DFT results

DFT (LDA) gives monoclinic SrSnS2 [Pm] an atomic volume of 24.9 A^3/atom.
In experiments on CuSbS2 (Pnma), the volume is 20.69 Å³/atom (diffraction). MACE-MPA-0 (machine-learned potential) gives chalcostibite CuSbS2 [Pnma] an atomic volume of 21.4 A^3/atom.